Formula & Space group & System & Functional & Result & observed \\
\hline
Mo3Nb5 & P4/mmm, tetragonal & +1% biaxial strain in the (100) plane & WC & density of states within about 0.2 eV of the Fermi level 0.799 states/eV per atom & - \\
CuRhTiSi2 & I-4m2, tetragonal & - & DFT (r2SCAN) & density of states within about 0.2 eV of the Fermi level 0.424 states/eV per atom; Drude plasma energy (mean over directions) 2.997 eV; Drude plasma energy (in the basal plane) 2.942 eV; Drude plasma energy (along c) 3.104 eV; resistivity times mean free path, ρλ (mean over directions) 19.45 10⁻¹⁶ Ω m²; resistivity times mean free path, ρλ (in the basal plane) 18.67 10⁻¹⁶ Ω m² & - \\
Y2BaO2 & I4/mmm, tetragonal & - & r²SCAN-L & density of states within about 0.2 eV of the Fermi level 0.554 states/eV per atom & - \\
Co2SrB2N & I4/mmm, tetragonal & at 5 GPa & DFT (r2SCAN) & density of states within about 0.2 eV of the Fermi level 0.708 states/eV per atom & - \\
Al2CuTa & P4/mmm, tetragonal & - & hybrid DFT (HSE06) & density of states within about 0.2 eV of the Fermi level 0.187 states/eV per atom; mean Fermi velocity 8.502 10⁵ m/s & - \\
ZnCuNb & Cmcm, orthorhombic & on the lattice of NbIrZn & DFT (r2SCAN) & density of states within about 0.2 eV of the Fermi level 0.730 states/eV per atom & - \\
Cu4TiMg & Cmmm, orthorhombic & on the lattice of MgTiAu4 & DFT-PBEsol & density of states within about 0.2 eV of the Fermi level 0.569 states/eV per atom & - \\
NbMoTi2C4 & P4mm, tetragonal & - & OFR2 & density of states within about 0.2 eV of the Fermi level 0.366 states/eV per atom & - \\
ScNbRh4 & F-43m & - & hybrid DFT (HSE06) & density of states within about 0.2 eV of the Fermi level 0.877 states/eV per atom; shear modulus (Hill average) 94.94 GPa; Young's modulus (Hill average) 249.9 GPa; elastic constant C11 323.7 GPa; elastic constant C12 177.9 GPa; elastic constant C44 113.3 GPa & - \\
rock-salt ZrN & Fm-3m & +1.6% biaxial strain in the (110) plane & DFT-PBEsol & density of states within about 0.2 eV of the Fermi level 0.329 states/eV per atom; mean Fermi velocity 10.08 10⁵ m/s; Drude plasma energy (mean over directions) 8.680 eV; resistivity times mean free path, ρλ (mean over directions) 6.841 10⁻¹⁶ Ω m²; energy relative to the unstrained cell 8.962 meV/atom; mean in-plane stress, positive in tension 7.569 GPa & ZrN (Fm-3m): plasma energy = 7.35 eV (film, 295 K, Drude-Lorentz fit to published optical spectra) \\
CuPdZrMg & F-43m, cubic & - & DFT (r2SCAN) & density of states within about 0.2 eV of the Fermi level 0.728 states/eV per atom; mean Fermi velocity 4.310 10⁵ m/s; Drude plasma energy (mean over directions) 4.973 eV; resistivity times mean free path, ρλ (mean over directions) 9.771 10⁻¹⁶ Ω m² & - \\
Al3CoIr2Ti3 & P-62m, hexagonal & - & hybrid DFT (HSE06) & density of states within about 0.2 eV of the Fermi level 0.348 states/eV per atom; spin polarisation near the Fermi level 14.19 %; shear modulus (Hill average) 94.28 GPa; Young's modulus (Hill average) 241.6 GPa; elastic constant C11 314.1 GPa; elastic constant C12 148.5 GPa & - \\